{"formula": "Hf2Pd", "sg": "I4/mmm", "xc": "PET-OMAD-S (machine-learned potential)", "volume [Å³ per atom]": 19, "measured": "volume = 19.48 Å³/atom (diffraction)"}
{"formula": "In₂STe₂", "sg": "Cc, no. 9", "xc": "DFT (PBEsol)", "volume [Å³ per atom]": 33}
{"formula": "Mg₄ZnO₅", "sg": "I4/mmm, no. 139", "case": "under biaxial strain of +2.4% in the (001) plane", "xc": "DFT (PBEsol)", "volume [Å³ per atom]": 10}
{"formula": "Sr₂PAt", "sg": "R3̄m, no. 166", "xc": "DFT (PBEsol)", "volume [Å³ per atom]": 34}
{"formula": "BeCdO2", "sg": "I-42d", "case": "-1% uniaxial strain along [100]", "xc": "MACE-MPA-0 (machine-learned potential)", "volume [Å³ per atom]": 11}
{"formula": "HgBe3Te4", "sg": "Amm2", "xc": "DFT (r2SCAN)", "volume [Å³ per atom]": 26}
{"formula": "Ca2VNi2", "sg": "C2/m", "xc": "DFT (r2SCAN)", "volume [Å³ per atom]": 20}
{"formula": "TiSnS₂Se₂", "sg": "P3̄m1, no. 164", "case": "under an applied pressure of 6 GPa", "xc": "HSE06+D3(BJ)", "volume [Å³ per atom]": 19}
{"formula": "WMoRhPt", "sg": "Pmmm, no. 47", "xc": "DFT (LDA)", "volume [Å³ per atom]": 14}
{"formula": "tetragonal BaO₂", "sg": "I4/mmm, no. 139", "xc": "DFT (PBEsol)", "volume [Å³ per atom]": 16, "measured": "volume = 16.52 Å³/atom (diffraction)"}
{"formula": "ζ′-Au₅Sn", "xc": "rev-vdW-DF2", "volume [Å³ per atom]": 18, "measured": "volume = 17.88 Å³/atom (diffraction)"}
{"formula": "In₂Se", "sg": "P3̄m1, no. 164", "case": "under biaxial strain of -1.5% in the (112̄0) plane", "xc": "HSEsol", "volume [Å³ per atom]": 26}
{"formula": "Mg3ZnO4", "sg": "Pmmm", "case": "at 4 GPa", "xc": "rigid-ion Morse (force field)", "volume [Å³ per atom]": 9}
{"formula": "gamma-TiCu", "sg": "P4/nmm", "case": "-1.2% biaxial strain in the (100) plane", "xc": "DFT (PBEsol)", "volume [Å³ per atom]": 14, "measured": "unstrained TiCu (P4/nmm): volume = 14.22 Å³/atom (diffraction)"}
{"formula": "ScCoPtAg", "sg": "Pmmm, no. 47", "xc": "r²SCAN+rVV10", "volume [Å³ per atom]": 15}
{"formula": "MnCo2Ga3", "sg": "P4/mmm", "case": "-1.2% biaxial strain in the (110) plane", "xc": "DFT (PBEsol)", "volume [Å³ per atom]": 12}